r²SCAN gives neighborite (sodium magnesium fluoride) a theoretical minimum direct energy gap of 8.046 eV.
PBEsol gives LaScO3 (C2/m) a volume per atom of 16.0 Å³/atom. In the lab, LaScO3 (Pnma) shows a volume of 13.31 Å³/atom (diffraction).
PET-OMat-S (machine-learned potential) gives bismuth ferrite (R3m) a ΔE (vs. R3c phase) of 36.21 meV/atom.
r²SCAN predicts that Ba2 Cu3 O8 Y1 (P4/mmm) (+1.5% biaxial (100) strain at constant perpendicular cell length) has a density of states N(E) averaged over approximately EF ± 0.4 eV of 0.481 states/eV per atom, a ΔE vs. the undeformed cell of 4.468 meV/atom and an average in-plane normal stress (+ tensile, − compressive) of 4.167 GPa.
GLLB-SC predicts that S1 Se1 Te2 W2 (P3m1) (biaxially strained by +1.5% in the (0001) plane) has a directionally averaged hole effective mass (harmonic mean) of 0.771 m₀.
PBEsol gives ZrTi2N3 (P-3m1) (P-3m1 order with 33% unlike pairs) a density of states N(E) averaged over approximately EF ± 0.4 eV of 0.368 states/eV per atom.
PET-OMAD-S (machine-learned potential) predicts that Cu2 Ni1 Zn1 (P4/mmm) (8 GPa) has a volume per atom of 10.9 Å³/atom. In experiments on Cu2 Ni1 Zn1 (P4/mmm) at ambient pressure, the volume is 12.01 Å³/atom (diffraction).
PBEsol predicts that As2 Mn1 Nb1 (P3̄m1) (in the unit cell of MnNbSb₂) has a total magnetic moment per atom of 0.96 μB/atom.